Compound; Symmetry; Case; Functional; Remark; Result; experiment
OsMoKO6; P312; -; DFT-r2SCAN; doubtful: two programs disagree under PBEsol; magnetic moment 0.33 Bohr magnetons per atom; -
CoIr2Zr4; R-3m; (0001) biaxial strain, ε = +1%; PBEsol+DMFT; -; "largest persistent d-electron local moment in the paramagnet 0.708 μB; maximum short-time (τ = 0) d-shell moment 1.564 μB; quasiparticle mass renormalisation 1.538"; -
FeCeSi; P4/nmm; (001) biaxial strain, ε = +0.75%; DFT-PBEsol; -; magnetic moment 0.06 Bohr magnetons per atom; -
Cs2InCl5; P4/mmm; +1% uniaxial strain along [100]; PET-OMat-S (machine-learned potential); -; "strain energy 0.178 meV per atom; σ_uniaxial (tensile > 0) 0.149 GPa"; -
Al2Ga5InP2As6; Fmm2; ε_biax = -4.5% in the (001) plane, all other strains zero; DFT-r2SCAN; -; "harmonic average of the effective mass of holes over crystal directions 0.211 m0; strain energy 55.62 meV per atom; mean biaxial stress (tension positive) -9.486 GPa"; -
ZrTiO4; P-421m; +2% uniaxial strain along [001], other dimensions held; r²SCAN+rVV10; -; "harmonic average of the effective mass of holes over crystal directions 2.106 m0; strain energy 6.525 meV per atom; σ_uniaxial (tensile > 0) 9.324 GPa"; -
C5H6N2O4; P-1; at 3 GPa; rVV10; -; mean atomic volume 8.2 Å³/atom; C5H6N2O4 (P-1) at ambient pressure: volume 9.88 Å³/atom (293 K, diffraction)
BiNiAu5; P4/mmm; -; DFT (LDA); -; formation energy per atom 0.09 eV/atom; -